DFT results

We ran PET-OMat-S (machine-learned potential) on As2 Cr1 (C2/m) (+4.5% strain applied along the [001] axis) (remark: without LO-TO splitting) and found that its highest zone-center phonon frequency is 327 cm-1. We ran r²SCAN+D3(BJ) on 1T-VSe2 (remark: without LO-TO splitting) and found that its highest zone-center phonon frequency is 317 cm-1. We ran r2SCAN meta-GGA on Li5 Nb1 O5 (C2/m) (remark: without LO-TO splitting) and found that its highest zone-center phonon frequency is 737 cm-1. We ran DFT (PBEsol) on C1 Cr2 Ga1 (C2/m) (remark: doubtful: it relaxed to a cell whose proportions differ from the given one's by over 8%; without LO-TO splitting) and found that its highest zone-center phonon frequency is 713 cm-1. We ran DFT (PBEsol) on Hf2 O1 Ti2 (P4/mmm) (+2% strain applied along the [110] axis) (remark: without LO-TO splitting) and found that its highest zone-center phonon frequency is 502 cm-1. We ran HSE06 hybrid DFT on ZrPtAl (P63/mmc) (remark: without LO-TO splitting) and found that its highest zone-center phonon frequency is 326 cm-1. As measured, unstrained Sb2Te3 (rhombohedral layered tetradymite type, R-3m) has a highest zone-centre phonon of 165.3 cm⁻¹ (single crystal, 300 K, Raman spectroscopy). We ran DFT-LDA on rhombohedral Sb2Te3 (R-3m) (+0.8% strain applied along the [1-100] axis) (remark: without LO-TO splitting) and found that its highest zone-center phonon frequency is 166 cm-1. We ran optB88-vdW on 3R-NbSe2 (R3m) (-1.5% uniaxial strain along [11-20], other dimensions held) (remark: without LO-TO splitting) and found that its highest zone-center phonon frequency is 276 cm-1. We ran vdW-DF3-opt1 on B2Al4AsSb5 (P3m1) (remark: without LO-TO splitting) and found that its highest zone-center phonon frequency is 534 cm-1. We ran rVV10 on Sb2 Se2 Te1 (R-3m) (applied [11-20]–[0001] shear of +4.5%) (remark: without LO-TO splitting) and found that its highest zone-center phonon frequency is 179 cm-1. When I2 Sr2 Te1 (P-3m1) ((0001) biaxial strain, ε = +1%) is calculated with HSE06+D3 (remark: without LO-TO splitting), the highest zone-center phonon frequency is 148 cm-1. When MnP-type PdSi (Pnma) ((001) biaxial strain, ε = -2%) is calculated with HSE06 hybrid DFT (remark: without LO-TO splitting), the highest zone-center phonon frequency is 404 cm-1.